| compound | space group | system | theory | result | measured |
|---|---|---|---|---|---|
| Sc2Cu2Sb | P4/mbm | 121Sb Mössbauer spectroscopy | r²SCAN | Sb IS vs. InSb 1.92 mm/s; e²qQ for Sb 5.73 mm/s; Sb-site Vzz -13.1 ×10²¹ V/m²; EFG asymmetry parameter η at the Sb site 0.00 | - |
| hexagonal Mg2Ni | P6222 | - | r²SCAN | 400–700 nm absorption cross section per volume of a sphere in water in the small-particle limit 14 μm²/μm³; 700–1350 nm absorption cross section per volume of a sphere in water in the small-particle limit 6.0 μm²/μm³ | - |
| BaSrBiFeO6 | F-43m | - | HSE06 | max abs(m) in Fe atomic spheres 3.98 Bohr magnetons | - |
| CsKNaSb | P-3m1 | - | HSE06 | computed energy gap 1.0 eV | - |
| Sr2Ag4In3Ga | P-4m2 | - | r²SCAN | avg. Bader vol. (Sr) 20.9 Å³; avg. Bader vol. (Ag) 25.8 Å³; avg. Bader vol. (In) 26.1 Å³; avg. Bader vol. (Ga) 22.5 Å³ | - |
| Sr2LaNbO6 | C2/m | - | r2SCAN shifted to the HSE06 gap | photon energy at which the direct absorption coefficient reaches 1 μm⁻¹ 5.06 eV; computed E_onset − Eg 0.39 eV; photon energy at which the direct absorption coefficient reaches 10 μm⁻¹ 5.32 eV; 589 nm absorption coefficient due to k-conserving transitions 0.00 per μm; ideal solar cell efficiency η (thickness L = 0.5 μm, direct absorption) 0.0 % | - |
| Sr2Zn2Ge | C2/m | - | r²SCAN | volume per atom 27 Å³ per atom | - |
| La2Au3Zn5 | Ibam | - | r²SCAN | 450 nm reflectance 54 %; 550 nm reflectance 60 %; 633 nm reflectance 66 %; 650 nm reflectance 68 % | - |
| C6H6F4N2O3 | P2_1 | - | r2SCAN+rVV10 | electron effective mass along the b axis 3.1 m_0; a-axis electron effective mass 4.3 m_0 | - |
| Li2Sr3Zn2P4 | P-3m1 | - | r²SCAN | avg. Bader vol. (Li) 3.6 Å³; avg. Bader vol. (Sr) 19.3 Å³; avg. Bader vol. (Zn) 15.3 Å³; avg. Bader vol. (P) 34.8 Å³ | - |
| Sr8ON3 | P6_3mc | - | r2SCAN+rVV10 | magnetization 0.041 T; spin polarization of the density of states at the Fermi level 76 % | - |
| RhSCl | P3m1 | - | r2SCAN+rVV10 shifted to the HSE06 gap | index of refraction at 589 nm for light polarized perpendicular to the c-axis 3.47; refractive index at 589 nm for light polarized along c 2.77 | - |
| La3InTe2 | Immm | - | r2SCAN+rVV10 | computed energy gap including spin-orbit interaction 0.00 eV | - |
| Cs2Ac2PaSe6 | C2/m | - | r2SCAN+rVV10 | me* at 5° from the ab-plane normal 13 m_0; effective electron mass m*e (⊥ to that direction) 3.0 m_0 | - |
| Sc6Ru5Cu | Immm | - | r²SCAN | bare conduction-electron plasma energy Ep 5.36 eV; minimum unscreened plasma energy over polarizations 5.29 eV; lowest plasmon energy 11.58 eV; solar absorptance αs (opaque) 42 %; visible light transmittance of a 10 nm film 34 %; hyperbolic window width 0.00 eV | - |
| BaSr3 | P2/m | - | r²SCAN | Bader partial charge averaged over Ba sites 0.36 e; Bader partial charge averaged over Sr sites -0.12 e | - |
| BaSc2O(BO3)2 | R32 | - | r²SCAN | computed smallest valence-to-conduction band separation at the same k-point 4.64 eV | - |
| filled skutterudite LaFe4Sb12 | - | - | r²SCAN | B0 72 GPa | bulk modulus 88.9 GPa (polycrystal, experimental value quoted from Recknagel et al.) |
| SnO(SO4) | C2/c | - | r2SCAN + SOC | SOC-induced valence-band spin splitting 0.00 meV; valence-band linear Rashba/Dresselhaus spin-splitting coefficient 0.00 eV Å; spin splitting ΔCB 0.00 meV; spin-splitting coefficient αCB 0.00 eV Å | - |
| MgCdTe2 | Pmc2_1 | - | GW (G0W0 from r2SCAN) | computed energy gap 2.9 eV | - |
| CsUI6 | R-3 | - | r2SCAN+U | formation energy per atom -1.1 eV atom⁻¹ | - |
| Mg5Ag2 | Ibam | - | r²SCAN | 400–700 nm absorption cross section per volume of a sphere in water in the small-particle limit 10 μm²/μm³; 700–1350 nm absorption cross section per volume of a sphere in water in the small-particle limit 2.3 μm²/μm³ | - |
| Cu2RhGa | F-43m | - | r²SCAN | Bader partial charge averaged over Cu sites 0.09 e; Bader partial charge averaged over Rh sites -0.65 e; Bader partial charge averaged over Ga sites 0.47 e | - |
| Sc2HfZn3 | P-3m1 | - | r²SCAN | Sc-site Vzz 0.46 ×10²¹ V/m²; EFG asymmetry parameter η at the Sc site 0.18; magnitude of e²qQ/h at the Sc site 2.45 MHz; Sc NQR frequency ν_NQR (highest line) 0.524 MHz; Hf-site Vzz -5.93 ×10²¹ V/m²; EFG asymmetry parameter η at the Hf site 0.16 | - |